ordered Hf0.75Zr0.25O2 (P1, No. 1) by DFT-PBE → ΔE_f -3.54 eV per atom
NiP2TiSe6 (C2) by vdW-DF-C09 → ΔE_f -0.32 eV per atom
HgAlW2O8 (C2/c, No. 15) by DFT-PBE (remark: doubtful: it includes the strain energy of another functional's geometry) → ΔE_f -2.01 eV per atom
TiWO5 (Amm2) by DFT-PBE (remark: doubtful: it includes the strain energy of another functional's geometry) → ΔE_f -2.47 eV per atom
PbSi5 (P3m1, No. 156) by RPBE → ΔE_f 0.23 eV per atom
Ge6O (P-31c, No. 163) by DFT-PBEsol → ΔE_f 0.06 eV per atom
2H-GaSb by DFT (LDA) → ΔE_f -0.14 eV per atom [experiment: GaSb (F-43m): formation enthalpy = -0.217 eV per atom]
Mg2SnSe3 (Immm, No. 71) by MACE-MPA-0+D3(BJ) (machine-learned potential) → ΔE_f -0.98 eV per atom
Ca2SbCl (P3m1, No. 156) by DFT-PBEsol → ΔE_f -1.48 eV per atom
Fe2Mo (P6_3/mmc, No. 194) by DFT-PBE (remark: doubtful) → ΔE_f -0.01 eV per atom
ordered VS0.5Se1.5 (P-3m1, No. 164) by DFT-r2SCAN (remark: doubtful: it includes the strain energy of another functional's geometry) → ΔE_f -0.87 eV per atom
KLiSb2F12 (R-3m, No. 166) by PBE+D3(BJ) (remark: doubtful: it includes the strain energy of another functional's geometry) → ΔE_f -2.40 eV per atom